| Formula | Space group | Case | experiment | Theory | Remark | Result |
|---|---|---|---|---|---|---|
| Ba3Mo2O8 | C2/c | - | - | r2SCAN+U | the magnetic order is undecided | net magnetic moment 0.2 μB per atom |
| trigonal MgLa$_2$S$_3$ | P$\bar{3}$m1 | - | - | r2SCAN+rVV10 | - | formation energy -2.1 eV per atom |
| orthorhombic ScAlO$_3$ (scandium orthoaluminate) | Pbcn | - | ScAlO3 (Pnma): bulk modulus = 218 GPa (isothermal equation of state from diffraction to 5.2 GPa) | PBEsol | - | bulk modulus 143 GPa |
| rhombohedral NbTaLi$_2$O$_6$ | R3 | - | - | r2SCAN | - | computed Kane energy of the transition across the least direct gap 0.35 eV |
| monoclinic LiGaO$_2$ (lithium metagallate) | Cm | - | - | r2SCAN | - | bulk modulus 100 GPa |
| cubic VBO$_4$ | P$\bar{4}$3n | - | - | HSE06 | - | computed least direct gap 4.45 eV |
| orthorhombic Bi$_2$La$_3$Te | Immm | spin-orbit: if heavy | - | the Boltzmann equation for a metal (on r2SCAN's electron-phonon coupling, with PBEsol's spin-orbit correction) | - | phonon-limited resistivity at 300 K in r2SCAN, with any correction for spin-orbit coupling 29.93 μΩ cm; phonon-limited resistivity at 300 K along the best direction in r2SCAN, with any correction for spin-orbit coupling 28.73 μΩ cm; ratio of the highest to the lowest resistivity by direction in r2SCAN, with any correction for spin-orbit coupling 1.12; mean free path of electrons at 300 K in r2SCAN, with any correction for spin-orbit coupling 10.0 nm; Drude lifetime of the electrons at 300 K in r2SCAN, with any correction for spin-orbit coupling 16.7 fs; resistivity at 300 K of a square wire 8 nm wide in r2SCAN, with any correction for spin-orbit coupling 50.1 μΩ cm |
| chalcopyrite-type zinc silicon diphosphide | - | temperature: 300, grain: 20 | - | r2SCAN | - | lattice thermal conductivity in its best direction at 300 K by the Boltzmann equation in r2SCAN 27.97 W/(m K); mean lattice thermal conductivity with one isotope of each element at 300 K by the Boltzmann equation in r2SCAN 28.71 W/(m K); share of the heat-carrying phonons' scattering that is by four-phonon collisions at 300 K by the Boltzmann equation in r2SCAN 5.8 %; free path beyond which half of the heat is carried at 300 K by the Boltzmann equation in r2SCAN 516.6 nm; lattice thermal conductivity along a at 300 K by the Boltzmann equation in r2SCAN 27.63 W/(m K); lattice thermal conductivity along b at 300 K by the Boltzmann equation in r2SCAN 27.63 W/(m K) |
| orthorhombic GaFe$_2$ | Cmmm | - | - | r2SCAN | - | volume 13 Å³ per atom |
| tetragonal SnTiO$_3$ | I4/m | - | SnTiO3 (R-3): band gap = 1.82 eV (powder, diffuse reflectance) | HSE06 | - | computed least direct gap 2.32 eV; computed band gap with spin-orbit coupling 2.31 eV |
| tetragonal CuCsO | I4/mmm | temperature: 300 | - | Boltzmann equation in the hybrid HSE06 | - | mean lattice thermal conductivity at 300 K by the Boltzmann equation in HSE06 0.83 W/(m K); lattice thermal conductivity in its worst direction at 300 K by the Boltzmann equation in HSE06 0.81 W/(m K); ratio of the best direction's lattice thermal conductivity to the worst's at 300 K by the Boltzmann equation in HSE06 1.09; mean width of the phonons, as a share of their frequency, in HSE06 at 300 K 4.5 %; share of the lattice thermal conductivity that is tunnelling between modes in HSE06 at 300 K 18 % |
| TaMn | Pm-3m | - | - | r2SCAN | - | formation energy -0.1 eV per atom |
| orthorhombic InScTe$_3$ | Cmc2$_1$ | - | - | r2SCAN+rVV10 | - | computed band gap 0.8 eV |
| byströmite (magnesium antimonate) | - | temperature: 300 | - | Boltzmann equation in the hybrid HSE06 | - | mean lattice thermal conductivity at 300 K by the Boltzmann equation in HSE06 28.78 W/(m K); lattice thermal conductivity in its worst direction at 300 K by the Boltzmann equation in HSE06 27.07 W/(m K); ratio of the best direction's lattice thermal conductivity to the worst's at 300 K by the Boltzmann equation in HSE06 1.19; mean width of the phonons, as a share of their frequency, at 300 K by the Boltzmann equation in HSE06 0.74 %; share of the lattice thermal conductivity that is tunnelling between modes at 300 K by the Boltzmann equation in HSE06 0.98 % |
| orthorhombic AuCu$_9$Ca$_2$ | Pmmm | - | - | r2SCAN | - | net magnetic moment 0.0 μB per atom |
| trigonal Ta$_3$Ti$_3$C$_4$N$_2$ | P$\bar{3}$m1 | - | - | r2SCAN | - | density 10.10 g/cm³; energy above competing phases 29 meV/atom; cohesive energy 7.66 eV/atom; states at Fermi level 0.36 per eV per atom |